Simulation summary

trigonal indium gallium aluminum antimonide InGaAlSb3 (space group P3m1, No. 156)
functional: r2SCAN
lowest optical phonon at the zone centre (negative if imaginary): 35.02 cm⁻¹

Y4MnCuTi2O12 (space group P-1), -3% biaxial strain in the (001) plane
functional: MACE-MPA-0 (machine-learned potential)
volume: 11.6 Å³/atom

tetragonal Fe-Ir-Pd compound Fe2IrPd (space group P4/mmm, No. 123), -0.8% equibiaxial strain in (001)
functional: PBE
volume: 13.5 Å³/atom

cubic perovskite YAlO3 (space group Pm-3m, No. 221)
functional: PBE+rVV10L
electron effective mass: 0.46 m_e

trigonal Li2ZrF6
functional: PBEsol
remark: doubtful
hole mass (harmonic mean over directions): 2.159 m_e

RhCo (space group P-6m2), +2.4% biaxial strain in the (10-10) plane
functional: PBE
magnetic moment: 1.26 μB/atom

trigonal tantalum tungsten chromium carbide TaWCrC (space group P-3m1, No. 164)
functional: WC
density of states within about 0.2 eV of the Fermi level: 0.796 states/eV per atom

monoclinic ordered In0.75Ga0.25N (space group Cm, No. 8)
functional: PBEsol
lowest optical phonon at the zone centre (negative if imaginary): 84.55 cm⁻¹

monoclinic calcium nickel oxide Ca4Ni9O17 (space group C2, No. 5)
functional: PBE+U
volume: 11.4 Å³/atom

vanadium rhenium selenide VReSe4, two-dimensional structure
functional: LDA
hole mass (harmonic mean over directions): 2.325 m_e

alpha-Zr
functional: PET-OMat-S (machine-learned potential)
volume: 23.4 Å³/atom
experimental value: volume 23.28 Å³/atom (diffraction)

cubic Cu-W compound CuW3 (space group Fm-3m, No. 225)
functional: RPBE
remark: doubtful
mean Fermi velocity: 2.404 10⁵ m/s

rhombohedral cadmium manganese oxide CdMnO2 (space group R-3m, No. 166), biaxially strained by +2.4% in the (0001) plane, cell otherwise fixed
functional: SevenNet-l3i5 (machine-learned potential)
energy relative to the unstrained cell: 11.57 meV/atom
mean in-plane stress, positive in tension: 6.012 GPa

CoNiCuAl3 (space group Cmcm)
functional: r2SCAN
lattice constant a: 4.134 Å
lattice constant b: 8.449 Å
lattice constant c: 8.364 Å
density: 5.959 g/cm³
mean distance to the nearest neighbour: 2.434 Å

CsBiF6 (space group R-3), +0.5% biaxial strain in the (0001) plane
functional: HSE06@PBE
computed band gap: 5.07 eV

Gd6Rh12PdHg4 (space group Im-3m)
functional: PBE+U
largest spin moment on one atom: 6.930 μB

trigonal HfCrCN (space group P3m1, No. 156)
functional: PBE
formation energy: -0.38 eV/atom

hexagonal ordered W0.5Mo0.5N (space group P-6m2, No. 187)
functional: LAK
volume: 10.3 Å³/atom

TaNb (space group P21/m)
functional: PET-OMat-S (machine-learned potential)
formation energy: 0.00 eV/atom

orthorhombic Fe-Co-Pt-Ni compound FeCoPtNi (space group Pmmm, No. 47), biaxially strained by +1.5% in the (001) plane, cell otherwise fixed
functional: rVV10
magnetic moment: 1.40 μB/atom
experimental value: unstrained Fe0.25Co0.25Ni0.25Pt0.25 (alloy, Fm-3m): saturation moment per atom 1.456 μB (50 K, isothermal magnetization curve)

CdI2-type HfSe2, [11-20]–[0001] shear strain: +1.5%
functional: GW (G0W0@PBE)
computed band gap: 0.94 eV
experimental value: unstrained HfSe2 (1T octahedral layered, P-3m1): band gap 1.13 eV

clausthalite (PbSe)
functional: PBEsol
computed smallest direct gap: 0.172 eV
experimental value: smallest direct gap 0.29 eV (rocksalt, 300 K, direct)

hexagonal Zn2PCl (space group P-6m2, No. 187)
functional: r2SCAN
computed band gap: 0.00 eV

hexagonal Ca2Y2CAs2 (space group P-6m2, No. 187), [0001]–[1-100] shear strain: +3%
functional: PBEsol
remark: doubtful
density of states within about 0.2 eV of the Fermi level: 0.108 states/eV per atom